- Pt₂Si₃ in No. 194, -1.6% isotropic strain within the (0001) plane: PBE volume 15.9 Å³ per atom
- SbAl3N2P2 in Pm, at 20 GPa: PBE calculated band gap 0.00 eV
- ScAlO3 in R3c: PBEsol volume 9.8 Å³ per atom [measured: ScAlO3 (Pnma): volume 9.30 Å³/atom (293 K, diffraction)]
- B2NP in P-6m2, at 4 GPa: HSE06 calculated band gap 0.72 eV